First-principles data

VZrHfN3 (P3m1) was studied in GGA-PBE (remark: doubtful), where its elastic constant C33 equals 419.9 GPa, its elastic constant C44 equals 183.3 GPa, its Poisson's ratio (Hill average) equals 0.255, its longitudinal speed of sound in a polycrystal equals 7.059 km/s, its transverse speed of sound in a polycrystal equals 4.048 km/s and its elastic Debye temperature equals 603.6 K.
The (0001) facet of D019 GaFe3 (8.2 Å thin film) was studied in r²SCAN, where its net moment equals 1.88 μB per atom.
Ti3HfO8 (Amm2) was studied in HSEsol, where its calculated widest gap near the Fermi level equals 4.484 eV and its calculated gap between filled and empty levels equals 4.484 eV.
Within GGA-PBE, the (101) facet of dicobalt boride (I4/mcm) (7.9 Å thin film) (remark: doubtful: it includes the strain energy of another functional's geometry) is found to have a surface energy of 2.90 J/m².
Within LDA, the (10-10) facet of β-tin(IV) nitride (P63/m) (7.6 Å thin film) is found to have a calculated band gap of 0.00 eV. As measured, bulk Sn3N4 (γ, spinel, Fd-3m) has a band gap of 1.55 eV.
A (110) slab of CuY (approximately 7 Å thick) was studied in GGA-PBE, where its work function equals 3.19 eV.
Within vdW-DF-C09, the (100) facet of PdCo6 (C2/m) (12.6 Å thin film) is found to have a calculated band gap of 0.00 eV.
Within GGA-PBEsol, the neutral Va(In) defect in ScInCu2O4 (P-3m1) (32-atom supercell) is found to have a net spin moment of the cell of 3 μB and a largest spin moment on one atom of 0.224 μB.
Within rev-vdW-DF2, the neutral Va(Sn) defect in SnHfS4 (P3m1) (24-atom cell, chemical potentials of the pure elements) is found to have a defect formation energy of 3.57 eV.
The neutral Ti(W) defect in Al6WTi (P4/mmm) (32-atom supercell) was studied in SCAN, where its density of states within about 0.4 eV of the Fermi level equals 0.294 states/eV per atom.
manganese monosulfide (R-3m) was studied in GGA-PBEsol, where its largest spin moment on one atom equals 4.039 μB. Experimentally, MnS (α, Fm-3m) has an ordered moment of 5 μB (for Mn, 4.2 K).
Within MEAM (force field), Fe3Mn (Cmmm) is found to have a bulk modulus of 165 GPa.
Within rSCAN, the (110) surface of zinc-blende GaSb (F-43m) (13.2 Å film) is found to have an ionization potential of 4.75 eV. Experimentally, it has an ionisation energy of 4.91 eV ((110) face).
Within GGA-PBE, the neutral Va(N) defect (next to 1 Al and 3 Ga) in AlGaNAs (P3m1) (32-atom supercell) is found to have a density of states within about 0.4 eV of the Fermi level of 0.135 states/eV per atom.
A 2D slab of CdSnSSe (R3m) (layer count 2) was studied in HSE06@PBE, where its calculated smallest direct gap equals 1.419 eV.
Within GGA-PBEsol, the (11-20) facet of CaBaF4 (R-3m) (4.1 Å thin film) is found to have an electron affinity of 0.99 eV.
Within GGA-PBEsol, the neutral Va(O) defect (next to 1 Al) in AlGaIn2O6 (P-6m2) (30-atom cell, chemical potentials of the pure elements) (remark: doubtful: it includes the strain energy of another functional's geometry) is found to have a defect formation energy of 4.62 eV.
Within rSCAN, a 2D slab of BiSbSe3 is found to have a calculated widest gap near the Fermi level of 0.889 eV and a calculated gap between filled and empty levels of 0.889 eV.
A 2D slab of SnHf2S6 (C2/m) (1 monolayer) was studied in r²SCAN, where its electron affinity equals 5.45 eV.
The (001) facet of MgSrO2 (Pnma) (10.8 Å thin film) was studied in GGA-PBEsol, where its calculated band gap equals 2.90 eV.
The (100) facet of nickel monosilicide (Pmmn) (13.3 Å thin film) was studied in r²SCAN+rVV10, where its density of states within about 0.2 eV of the Fermi level equals 0.296 states/eV per atom.
The (110) facet of Bi2Sn2Ni3 (C2/m) (3.9 Å thin film) was studied in GGA-PBEsol, where its surface energy equals 0.89 J/m².
The (110) surface of Al2MnCu (P4/mmm) (7.9 Å film) was studied in r²SCAN, where its net moment equals 0.75 μB per atom.
The neutral Va(Fe) defect in CuAl2-type FeZr2 (24-atom supercell) was studied in LDA, where its density of states within about 0.4 eV of the Fermi level equals 1.182 states/eV per atom.
The Ta(Zr) defect in Pt6ZrCa (P4/mmm) (substitution level 1/4) was studied in WC (remark: doubtful), where its density of states within about 0.4 eV of the Fermi level equals 0.591 states/eV per atom.
Within GGA-PBEsol, the (0001) facet of hexagonal chromium disilicide (10.6 Å thin film) (remark: doubtful: it includes the strain energy of another functional's geometry) is found to have a surface energy of 2.14 J/m².
Within PET-OMat-S+D3(BJ) (machine-learned potential), CdYCsTe2Se (Cmcm) is found to have a bulk modulus of 23 GPa.
Within GGA-PBEsol, the neutral Va(Mg) defect (site 2 of 2) in Zn2Mg3O5 (R-3m) (40-atom supercell) is found to have a mean outward shift of the defect site's first shell of neighbours of 0.142 Å and a largest shift of a host atom of 0.143 Å.
The (10-10) surface of wurtzite GaP (P63mc) (6.7 Å film) was studied in PET-OMat-S (machine-learned potential), where its surface energy equals 0.63 J/m². When GaP (F-43m) is measured, the surface energy is 1.5 J/m² (single crystal, (110) face, indentation bend fracture).
MoZrN2 (P-6m2) was studied in r²SCAN, where its volume equals 10.9 Å³ per atom.
Within GGA-PBEsol, the neutral N(i) defect in face-centered cubic elemental silver (27-atom supercell) is found to have a largest shift of a host atom of 0.126 Å.
Within MACE-MPA-0 (machine-learned potential), the Bi(Si) defect (site 1 of 2) in SrBaSi4 (P-3m1) (substitution level 1/16) is found to have a substitution energy of 0.62 eV.